Simulation summary

Within SevenNet-l3i5+D3(BJ) (machine-learned potential), 3R-WS2 (R3m) is found to have a volume of 17.3 Å3/atom. Measurements on it find a volume of 17.74 Å³/atom (diffraction).

SrP6 (Pm-3m) was studied in DFT (r2SCAN), where its volume equals 28.2 Å3/atom.

Within DFT (PBEsol), AgCu₇ (R3̄m) is found to have a volume of 12.1 Å3/atom.

Pb₄SnSTe₄ (I4mm) was studied in DFT (PBEsol), where its volume equals 31.5 Å3/atom.

Cd₂La₃YO₈ (Amm2) was studied in DFT-LDA, where its volume equals 14.8 Å3/atom.

Within HSE06+D3(BJ), simple cubic P (at a pressure of 5 GPa) is found to have a volume of 13.0 Å3/atom. In experiments on P (Cmce) at ambient pressure, the volume is 19.03 Å³/atom (293 K, diffraction).

NaLuTe₂ (P6₃/mmc) was studied in MACE-MPA-0 (machine-learned potential), where its volume equals 31.8 Å3/atom.

BeMnS2 (I-42d) was studied in LAK, where its volume equals 18.1 Å3/atom.

Within MACE-MPA-0 (machine-learned potential), Hf₂FePtSb₂ (I4̄2d) is found to have a volume of 20.1 Å3/atom.

RbCrTeO6 (P312) (at 5 GPa) was studied in MACE-MPA-0+D3(BJ) (machine-learned potential), where its volume equals 14.9 Å3/atom.

monoclinic NbTe₂ was studied in DFT (r2SCAN), where its volume equals 27.6 Å3/atom. Measurements on it find a volume of 26.20 Å³/atom (diffraction).

MoReS₃Se (P3m1) (at a pressure of 4 GPa) was studied in rev-vdW-DF2, where its volume equals 17.2 Å3/atom.

Within rVV10, C₁₀H₅Cl₂NO₂ (P1̄) (at a pressure of 2 GPa) is found to have a volume of 10.2 Å3/atom. Experimentally, C10H5Cl2NO2 (P-1) at ambient pressure has a volume of 11.82 Å³/atom (173 K, diffraction).

Within PET-MAD-S 1.6 (machine-learned potential), SnTe (P63/mmc) is found to have a volume of 33.1 Å3/atom. Measurements on SnTe (Fm-3m) find a volume of 31.55 Å³/atom (diffraction).

Within rVV10, C₂₄H₁₆S₂ (P2₁/c) (at a pressure of 1 GPa) is found to have a volume of 9.1 Å3/atom. When C24H16S2 (P21/c) at ambient pressure is measured, the volume is 10.14 Å³/atom (293 K, diffraction).

Ti2WSi3C6 (P3m1) was studied in DFT (r2SCAN), where its volume equals 11.7 Å3/atom.